formula & system & observed & functional & remark & calculated widest gap in the density of states around E$_F$ [eV] \\
\hline
beta-lithium phosphate & point defect Br$_{O}$ (site 3 of 3), 1 in 16 & undoped Li3PO4 (Pnma): optical gap 8.37 eV (single crystal, 78 K, optical absorption edge at K = 100 cm-1) & DD-r2SCANH & doubtful & 4.670 \\